[DFT (PBE)] GeSi5N8 [Pm], neutral N vacancy (site 1 of 8), 28-atom cell: mean radial shift ⟨Δr⟩ of the defect's first neighbours (negative if inward) = -0.098 Å, largest displacement of a host atom = 0.440 Å
[DFT-LDA] delta-Pd2Al3, (0001) face, slab thickness = 10.4 Å (remark: doubtful: it includes the strain energy of another functional's geometry): surface energy = 1.61 J/m²
[DFT (PBE)] WRuP2 [Pmn2_1], Zr substituting for W, x_Zr = 25%: density of states N(E) averaged over approximately E_F ± 0.4 eV = 0.582 states/eV per atom
[PBE+D3+SOC] Ga2TeSe [P3m1], sheet, 1 layer (remark: doubtful): ionization potential (IP) = 5.10 eV
[DFT-LDA] Mn2Co21B6 [Fm-3m], neutral Mn interstitial, 29-atom cell, from the pure elements (remark: doubtful: it includes the strain energy of another functional's geometry): defect formation enthalpy ΔH_f = 0.73 eV
[DFT (PBEsol)] HfWN2O2 [Pc], (010) surface, 15.1 Å film (remark: doubtful): surface energy = 0.85 J/m²
[HSE06@PBE] ordered BiSbS0.5Te2.5 [P1], neutral vacancy on the Te sublattice (site 5 of 5), 30-atom supercell: theoretical maximum gap around the Fermi energy = 0.449 eV, theoretical occupied-unoccupied gap = 0.449 eV
[DFT-LDA] KBiS2, (11-20)-oriented slab, thickness ≈ 10 Å: ionization potential (IP) = 4.60 eV
[rev-vdW-DF2] ordered GeS0.5Se0.5 [Pmn2_1], Li substituting for Ge (next to 3 S), x_Li = 12.5%: theoretical maximum gap around the Fermi energy = 0.298 eV, theoretical occupied-unoccupied gap = 0.000 eV; vs expt.: undoped GeS0.5Se0.5 (alloy, Pnma): band gap = 1.38 eV (polarised absorption and photoreflectance)
[DFT (PBE)] ordered Si0.625Ge0.375 [P-43m] (remark: doubtful): mixing energy relative to Ge and Si in the Fd-3m structure = 25.46 meV per atom
[optB88-vdW] GeSc2Se2Te2 [Imm2], (010) surface, 8.7 Å film: electron affinity (EA) = 4.34 eV
[DFT (PBEsol)] K4IBr2Cl [I4/mmm]: density ρ = 3.149 g/cc, avg. NN distance r_NN = 3.447 Å, cell length a = 7.969 Å, cell length c = 7.947 Å, average distance between Br and its 8 nearest neighbours = 3.447 Å, average distance between I and its 8 nearest neighbours = 3.447 Å